CsNa3P4O12·4H2O (Imm2): theory against experiment

Volume: experiment: 12.39 Å³/atom (diffraction) | calculated: the RPA on the volume (on PBEsol's orbitals) 12.22 Å³/atom; r²SCAN+rVV10 11.82 Å³/atom; r2SCAN 12.12 Å³/atom